According to SevenNet-l3i5 (machine-learned potential), ZnTaNi2 (P4/mmm) has a cell volume per atom of 13 A^3/atom.
According to mBEEF, InRhCo2C (P4/mmm) (fixed MgRhCo2C cell) has a density of states N(E) averaged over approximately EF ± 0.2 eV of 0.373 states/eV per atom, a near-EF spin polarization of 13.99 % and a maximum local spin moment of 1.177 μ_B.
According to DFT (PBEsol), Pb2Zn3S2Se3 (Imm2) has a lowest zone-centre optic mode frequency (negative when imaginary) of -36.13 cm-1.
At the MACE-MPA-0 (machine-learned potential) level, Ti5Ni4Al (P4/mmm) shows an E_f of -0.4 eV atom⁻¹.
At the r2SCAN+D3(BJ) level, C8H26Al2N4 (P-1) (P = 6 GPa) shows a longest Al bond length in the first coordination shell of 1.566 Å and a dilatation ΔV/V of -21.71 %.
According to PET-OMat-S (machine-learned potential), W5Mo (C2/m) (+3.6% (100) biaxial strain) has a cell volume per atom of 17 A^3/atom.
According to hybrid DFT (HSE06), NaHCl2 (Pnnm) (+4.5% uniaxial strain along [010]) has a lattice parameter a of 5.788 Å, a cell length b of 7.261 Å, a mass density of 1.801 g/cm3, a mean nearest-neighbour distance of 1.874 Å, a shortest Cl–X distance (X in the first shell) of 1.550 Å and a longest Cl bond length in the first coordination shell of 1.550 Å.
According to DFT (r2SCAN), beta-Be3N2 has a calculated lowest direct bandgap of 5.467 eV. In experiments on Be3N2 (Ia-3), the band gap is 3.8 eV (film, ellipsometry).
At the BEEF-vdW level, TiNb2Mo3 (Cmmm) (-0.75% (010) biaxial strain) shows a cell volume per atom of 16 A^3/atom.
According to r2SCANh, In6Al3GaP10 (Pm) has a calculated lowest direct bandgap of 1.995 eV.
According to HISS, RuCu3Al3 (R3m) (+2% uniaxial strain along [11-20]) has a cell volume per atom of 14 A^3/atom.
At the r2SCAN+D3(BJ) level, P4S9 (P2_1/c) (+1% [100] uniaxial strain) shows a calculated band-gap energy of 2.8 eV.
According to DFT (PBEsol), CoPd2AuIn2 (P-4m2) has a density of states N(E) averaged over approximately EF ± 0.2 eV of 0.948 states/eV per atom, a near-EF spin polarization of -71.40 % and a maximum local spin moment of 1.362 μ_B.
According to DFT (r2SCAN), RuRhCo2Al4 (I4/mmm) (+1.5% biaxial strain in (001), no Poisson relaxation) (remark: doubtful: the average over energy may be far from the value at the Fermi level itself, and can even change the other way) has a density of states N(E) averaged over approximately EF ± 0.2 eV of 0.250 states/eV per atom.
According to HSE06+D3(BJ), PtPdSe3S (C2/m) (P-1 ordering, 46% unlike pairs) (remark: doubtful: the cells may differ in a second way, such as a distortion that only some of them made, so their differences needn't come from the stated change) has a calculated band-gap energy of 0.0 eV.
At the SevenNet-0 (machine-learned potential) level, Ir5Ni7 (P3m1) shows a lowest zone-centre optic mode frequency (negative when imaginary) of 23.84 cm-1.
According to DFT (r2SCAN), Pb4SnSTe4 (I4/mmm) has an orientationally averaged effective hole mass (harmonic average) of 0.116 mₑ.
At the DFT (PBEsol) level, Ti2WMoCo8 (P3m1) (P = 3 GPa) shows a density of states N(E) averaged over approximately EF ± 0.4 eV of 1.417 states/eV per atom, a near-EF spin polarization of -11.05 % and a maximum local spin moment of 0.722 μ_B.
At the DFT (PBEsol) level, GaCuSO (R3m) shows a shear modulus (VRH average) of 18.70 GPa, an E_Hill of 52.91 GPa, a C11 of 116.7 GPa, a C12 of 71.79 GPa, a C13 of 74.70 GPa and a C33 of 354.0 GPa.
According to RPA@r2SCAN, Ta4Mo3 (R3m) has a total energy with respect to the C2/m structure of 56.30 meV atom⁻¹.
At the hybrid DFT (HSE06) level, Hf3Pd2Al3 (P-62m) shows a density of states N(E) averaged over approximately EF ± 0.2 eV of 0.434 states/eV per atom.
At the MACE-MPA-0 (machine-learned potential) level, MnFe3PtNi3 (Cm) (remark: not the ground state) shows a shear modulus (VRH average) of 74.85 GPa, an E_Hill of 196.2 GPa, a Voigt-Reuss-Hill Poisson ratio ν_VRH of 0.311, a polycrystalline longitudinal elastic wave velocity vl of 5.189 km/s, a polycrystalline shear wave velocity of 2.720 km/s and a Debye temperature (elastic) of 393.7 K.
At the rev-vdW-DF2 level, Pt2NbGe2 (I4/mmm) shows a calculated band-gap energy of 0.0 eV.
According to DFT (PBEsol), BaLi4Sb2 (R-3m) (+4.5% shear strain between [0001] and [11-20]) has a calculated lowest direct bandgap of 1.062 eV.
At the DFT (PBEsol) level, AgFe2GaTe4 (Aem2) (remark: not the ground state) shows a mass density of 6.026 g/cm3, a mean nearest-neighbour distance of 2.573 Å, a lattice parameter a of 8.533 Å, a cell length b of 8.541 Å and a cell length c of 12.10 Å.
According to r2SCAN+rVV10, Fe3SnTe2 (P63/mmc) has an E_f of 0.0 eV atom⁻¹.
According to DFT (PBEsol), BaSn2Te3 (P-3m1) (P3m1 ordering, 17% unlike pairs) has an E_f of -0.7 eV atom⁻¹.
At the DFT (PBEsol) level, La2Cu2AlInGa4 (Pmm2) (+1.5% biaxial strain in the (100) plane) shows a cell volume per atom of 20 A^3/atom.
At the DFT (r2SCAN) level, LaIr3Ni2 (P6/mmm) shows a density of states N(E) averaged over approximately EF ± 0.2 eV of 0.824 states/eV per atom, a shear modulus (VRH average) of 88.51 GPa, an E_Hill of 233.4 GPa, a C11 of 324.5 GPa, a C12 of 174.3 GPa and a C13 of 143.3 GPa.
At the HISS level, RuAl2 (Cmcm) shows a bulk modulus of 192 GPa.
According to DFT (r2SCAN), InGa2BN4 (R3m) has a calculated lowest direct bandgap of 1.251 eV.
According to hybrid DFT (HSE06), MAX-phase Cr2AlC has a C33 of 398.6 GPa, a C44 of 177.0 GPa, a Voigt-Reuss-Hill Poisson ratio ν_VRH of 0.201, a polycrystalline longitudinal elastic wave velocity vl of 8.880 km/s, a polycrystalline shear wave velocity of 5.431 km/s and a Debye temperature (elastic) of 811.3 K. When it is measured, the Poisson's ratio is 0.2, the longitudinal speed of sound is 8000 m/s (approximate, from two later studies), the transverse speed of sound is 4770 m/s (211 MAX phase) and the Debye temperature is 648 K (211 MAX phase, calorimetric).